Calculated properties

| formula | space group | system | theory | remark | result | expt. |
|---|---|---|---|---|---|---|
| fcc Ni | - | - | rSCAN | - | density of states within about 0.2 eV of the Fermi level 1.253 states/eV per atom; mean Fermi velocity 3.514 10⁵ m/s; spin polarisation near the Fermi level -77.19 %; largest spin moment on one atom 0.809 μB | ordered moment = 0.6 μB (for Ni, reduced to saturation at 0 K) |
| orthorhombic Zr2VRu3Si3 | No. 38 | +3% axial strain in the [001] direction | SevenNet-0 (machine-learned potential) | - | volume 15.4 Å³/atom | - |
| monoclinic ScInSi2O7 | No. 5 | - | LDA | - | mean electron mass 0.54 m_e | - |
| CsSnClI2 | Pmmm | - | PBEsol | - | calculated band gap 1.50 eV | - |
| rhombohedral KO3Br | No. 160 | (0001) biaxial strain, ε = -3% | GW (G0W0 from PBE) | - | calculated band gap 6.54 eV | - |
| orthorhombic Sc2GeSi | No. 38 | under biaxial strain of +1% in the (001) plane, other dimensions fixed | r²SCAN | - | density of states within about 0.2 eV of the Fermi level 0.466 states/eV per atom; mean Fermi velocity 4.762 10⁵ m/s | - |
| tetragonal PbSnO2 | No. 99 | -1% axial strain in the [001] direction | PBE+D3 | - | hole mass (harmonic mean over directions) 2.272 m_e; energy relative to the unstrained cell 0.123 meV/atom; uniaxial stress, positive in tension -0.253 GPa | - |
| trigonal LaNdO3 | No. 156 | (0001) biaxial strain, ε = +0.8% | LDA | - | volume 14.9 Å³/atom | - |
| monoclinic BeZnSTe | No. 8 | (001) biaxial strain, ε = +0.8% | PBEsol | - | mean electron mass 0.46 m_e | - |
| orthorhombic GaAlNP | No. 25 | (001) biaxial strain, ε = -1% | LDA | - | volume 14.7 Å³/atom | - |
| Hf2ZrMoN4 | P4mm | - | PET-OMat-S (machine-learned potential) | - | elastic constant C44 57.68 GPa; Poisson's ratio (Hill average) 0.326; longitudinal speed of sound in a polycrystal 5.975 km/s; transverse speed of sound in a polycrystal 3.038 km/s; elastic Debye temperature 449.3 K | - |
| monoclinic Pt4GeSi | No. 12 | - | PBEsol | - | energy of formation -0.57 eV/atom | - |
| Sr4Mn2V2O9 | Fmmm | - | r²SCAN | - | largest spin moment on one atom 3.970 μB | - |
| trigonal YAl5N6 | No. 164 | pressurized to 8 GPa | LDA | doubtful: the gap is so narrow that the bands may be crossed or inverted | calculated smallest direct gap 1.024 eV | - |
| monoclinic Ni2AuAg | No. 12 | without spin polarization | PBE | - | density of states within about 0.4 eV of the Fermi level 1.173 states/eV per atom; energy relative to the ferromagnetic start 7.49 meV per Ni atom | - |
| antifluorite K2PtBr6 | - | - | PBE | - | calculated smallest direct gap 1.172 eV | - |